Calculated properties

C1 Ga2 S1 [R3m, No. 160] (uniaxial strain ε = -2% along [0001]) was studied in DFT-PBE (remark: without LO-TO splitting), where its highest zone-center phonon equals 613 cm⁻¹.
Within DFT (r2SCAN), merenskyite (PdTe2) (at a pressure of 6 GPa) is found to have a lowest optical phonon at the zone centre (negative if imaginary) of 84.02 cm⁻¹.
zinc-blende AlAs [F-43m, No. 216] (+0.5% (001) biaxial strain) was studied in DFT-PBE, where its hole mass (harmonic mean over directions) equals 0.224 m_e, its energy relative to the unstrained cell equals 0.367 meV/atom and its mean in-plane stress, positive in tension equals 0.525 GPa.
Ag5 Au1 Cl6 [R3, No. 146] was studied in PBEsol+D3, where its theoretical band gap equals 0.89 eV.
Within optB88-vdW, Mo3 Te8 W1 [Imm2, No. 44] (-1.2% (001) biaxial strain) (remark: doubtful) is found to have an electron effective mass of 0.48 electron masses.
Within HSE06@PBE, Mo2 Se3 Te1 [P3m1, No. 156] (uniaxial strain ε = -1% along [11-20]) is found to have a theoretical band gap of 1.01 eV. When Mo2 Se3 Te1 (alloy, P63/mmc) is measured, the optical gap is 1.42 eV (1 layer, photoluminescence peak).
Within DFT (r2SCAN), K2 Nb1 O6 Sb1 [Fm-3m, No. 225] is found to have a volume of 12.8 Å³ per atom.
N3 Ti2 Zr1 [P-3m1, No. 164] (P3m1 chemical order, 33% hetero-pairs) was studied in DFT-PBE (remark: doubtful: it includes the strain energy of another functional's geometry), where its energy relative to the P-3m1 order with 33% unlike pairs equals 0.022 meV/atom.
Within DFT-PBEsol, Cd3Zn3STe5 [Cm] (-1.5% biaxial strain in the (001) plane, other dimensions held) is found to have a mean distance to the nearest neighbour of 2.566 Å, a shortest distance from S to its first shell of neighbours of 2.415 Å and a longest distance from S to its first shell of neighbours of 2.527 Å.
Ge4 S2 Se1 Te1 [Cm, No. 8] (uniaxial strain ε = -1.5% along [001]) was studied in DFT-PBEsol, where its lattice constant a equals 13.57 Å, its lattice constant b equals 3.924 Å, its lattice constant c equals 6.610 Å, its density equals 5.344 g/cm³, its mean distance to the nearest neighbour equals 2.564 Å and its shortest distance from Ge to its first shell of neighbours equals 2.447 Å.
Ge3 O8 Sn1 [P2, No. 3] (uniaxial strain ε = -1% along [001]) was studied in PET-OMat-S (machine-learned potential), where its volume equals 10.2 Å³ per atom.
Within SCAN, Bi1 Cs2 F6 In1 [Fm-3m, No. 225] is found to have a theoretical smallest direct gap of 1.756 eV.
Within DFT-PBEsol, Fe3 Pd2 Re3 [Amm2, No. 38] is found to have a formation energy of 0.08 eV per atom.
wurtzite ZnS (biaxially strained by -3.6% in the (11-20) plane, cell otherwise fixed) was studied in revPBE, where its energy relative to the unstrained cell equals 29.91 meV/atom.
Within DFT-PBEsol, N1 Ta1 Ti1 [P4/nmm, No. 129] (-0.5% (100) biaxial strain) is found to have a density of states within about 0.2 eV of the Fermi level of 0.985 states/eV per atom.
Within MACE-MPA-0 (machine-learned potential), Au1 In4 [Ccce, No. 68] is found to have a formation energy of -0.12 eV per atom.